* rutile stannic oxide (space group P4_2/mnm), [001] axis strained uniaxially by +1.5%: revPBE (remark: without LO-TO splitting) highest-frequency Γ mode without LO–TO splitting 674 cm^-1; vs measured: unstrained SnO2 (rutile, P42/mnm): highest zone-centre phonon = 776 cm⁻¹ (B2g Raman)
* PtS4Ta, sheet, biaxial in-plane strain ε = +1.5%: PET-MAD-S 1.6 (machine-learned potential) (remark: without LO-TO splitting) highest-frequency Γ mode without LO–TO splitting 330 cm^-1
* NbPt3 (space group Pm-3m): MACE-MPA-0 (machine-learned potential) (remark: without LO-TO splitting) highest-frequency Γ mode without LO–TO splitting 146 cm^-1
* BiFe2LaO6 (space group R32): SevenNet-l3i5 (machine-learned potential) (remark: without LO-TO splitting) highest-frequency Γ mode without LO–TO splitting 626 cm^-1
* delafossite CuAlO2 (space group R-3m): PBE+D3(BJ) (remark: without LO-TO splitting) highest-frequency Γ mode without LO–TO splitting 750 cm^-1; vs measured: highest zone-centre phonon = 767.2 cm⁻¹ (rhombohedral delafossite, Raman spectroscopy)
* ordered Mg0.5Zn0.5GeO3 (space group R3): PBEsol (remark: without LO-TO splitting) highest-frequency Γ mode without LO–TO splitting 681 cm^-1
* zinc-blende GaN (space group F-43m): PBEsol+D3(BJ) (remark: without LO-TO splitting) highest-frequency Γ mode without LO–TO splitting 555 cm^-1; vs measured: highest zone-centre phonon = 552 cm⁻¹
* ordered In0.5Al0.5N (space group P3m1), ε_biax = -1% in the (0001) plane: PBEsol (remark: without LO-TO splitting) highest-frequency Γ mode without LO–TO splitting 717 cm^-1